DFT results

## AsOF (Cc), ε_biax = +1% in the (100) plane
r2SCAN+D3(BJ) results
V/N: 16.5 Å^3/atom

## LiNbRuSi (F-43m)
PBEsol results
calculated Eg^dir: 1.305 eV

## Mn3SnGe2 (P6/mmm)
LDA results
element-resolved orbital moment for the most magnetic element: 0.029 Bohr magnetons
Poisson's ratio (Hill): 0.247
vL (polycrystal): 5.888 km/s
S-wave velocity of the polycrystalline material: 3.413 km/s
Debye temperature from elastic constants: 458.7 K

## Sn2Cd3Se3Te2 (R-3m), cell parameters taken from Sn2Ge3Se3Te2
PBEsol results
calculated band-gap energy: 0.00 eV

## MgZn3Po4 (P-43m)
HSE06 results
calculated band-gap energy: 0.71 eV

## Ag5PdAl (P1), P = 16 GPa
MACE-MPA-0 (machine-learned potential) results
V/N: 15.2 Å^3/atom

## WMn2Ni (P4/mmm)
LDA results
remark: doubtful: it includes the strain energy of another functional's geometry
formation energy from the elements: -0.01 eV per atom

## GaSe (P63/mmc)
PBEsol results
V/N: 24.3 Å^3/atom
experiment: GaSe (P-6m2): volume = 24.14 Å³/atom (diffraction)

## SnCd3SeTe3 (R3m)
PET-OMAD-S (machine-learned potential) results
softest optical mode frequency at q = 0 (negative if unstable): 10.44 1/cm

## BaMgSn2O6 (R3)
vdW-DF-cx results
directionally averaged hole effective mass (harmonic mean): 2.587 m0

## CuAlTe2 (P42/m)
PBE0-1/3 results
calculated Eg^dir: 3.942 eV
experiment: CuAlTe2 (I-42d): band gap = 2.06 eV

## C31H19N3 (Cc), ε_biax = -1.5% in the (001) plane
rVV10 results
V/N: 9.9 Å^3/atom
experiment: unstrained C31H19N3 (Cc): volume = 10.31 Å³/atom (102 K, diffraction)

## C3H5N3O8 (Cmc21)
revPBE0 results
calculated Eg^dir: 6.451 eV

## Ir3PdCu2 (P4mm)
SevenNet-l3i5 (machine-learned potential) results
softest optical mode frequency at q = 0 (negative if unstable): 53.15 1/cm

## Mg2Pb5S5Se2 (Cm), -2% axial strain in the [010] direction
GW (G0W0@PBEsol) results
calculated band-gap energy: 0.70 eV

## C2HgN2Te2 (Cmce)
r2SCAN+D3(BJ) results
volumetric mass density: 4.929 g/cm^3
mean nearest-neighbour distance: 1.705 angstrom
lattice parameter a: 6.495 angstrom
unit-cell edge length b: 13.72 angstrom
c: 7.679 angstrom
mean radius of the first coordination shell around the tellurium site: 2.622 angstrom